| Formula | Symmetry | System | Functional | Remark | Result | observed |
|---|---|---|---|---|---|---|
| ideal β-cristobalite SiO2 | - | -1% equibiaxial strain in (111) | PBE0@PBE | - | theoretical Eg 7.9 eV | unstrained SiO2 (phase not stated): band gap 9.0 eV (300 K) |
| orthorhombic WFe | Cmmm | +1% strain applied along the [001] axis | DFT-PBEsol | - | maximum distance from Fe to its first-shell neighbors 3.115 angstrom; strain averaged over the two transverse directions -0.260 % | - |
| orthorhombic ordered Ta0.5Nb0.5Bi | Imm2 | - | DFT-PBEsol | doubtful | shear modulus (VRH average) 45.47 GPa; Hill-averaged Young's modulus 121.7 GPa; ν_VRH 0.338; longitudinal wave speed cL in a polycrystal 3.801 km s⁻¹; polycrystalline shear wave velocity 1.881 km s⁻¹; Debye temperature from elastic wave velocities 223.2 K | - |
| tetragonal CuAu2Sb2 | I4/mmm | - | PET-MAD-S 1.6 (machine-learned potential) | - | average volume per atom 22 A^3/atom | - |
| LaGaB2O6 | R3 | - | r2SCAN+rVV10 | - | average volume per atom 11 A^3/atom | - |
| BeS2 | Cccm | - | DFT-r2SCAN | - | shear modulus (VRH average) 13.85 GPa; Hill-averaged Young's modulus 37.31 GPa; ν_VRH 0.347; longitudinal wave speed cL in a polycrystal 5.527 km s⁻¹; polycrystalline shear wave velocity 2.676 km s⁻¹; Debye temperature from elastic wave velocities 324.9 K | - |
| rhombohedral ordered Al0.5Ga0.5N | R-3m | constrained to the ScGaN2 lattice | DFT-PBEsol | - | lowest optical-branch frequency at the BZ center (negative for an imaginary mode) 64.64 1/cm; mean electronic dielectric constant ε∞ 7.739; n_avg (long-wavelength limit, mean over directions) 2.782 | Al0.5Ga0.5N (alloy, P63mc): electronic permittivity 4.4 (film, in the basal plane, infrared ellipsometry) |
| monoclinic HfVSe4 | P2/m | +0.75% equibiaxial strain in (100) | PBE+D3(BJ) | - | unit-cell parameter a 5.901 angstrom; lattice parameter b 3.559 angstrom; lattice parameter c 6.186 angstrom; density ρ 6.970 g/cm³; mean nearest-neighbour (NN) spacing 2.554 angstrom; minimum first-shell coordination distance d_min of Hf 2.636 angstrom | - |